Simulation summary

* orthorhombic copper germanate: r²SCAN+U volume 12 Å³ per atom [experiment: volume 11.98 Å³/atom (diffraction)]
* Han purple (BaCuSi₂O₆) (space group I4/mmm): r²SCAN+U with the gap of HSE06, with independent particles film's extinction coefficient k at 248 nm 0.18, film's refractive index n at 248 nm 1.87